perovskite PbRuO3 (Pnma): calculated and measured properties

Bulk modulus: calculated: r²SCAN 192 GPa | measured: 189.8 GPa (orthorhombic perovskite Pbnm, powder, 300 K, synchrotron XRD in diamond anvil cell)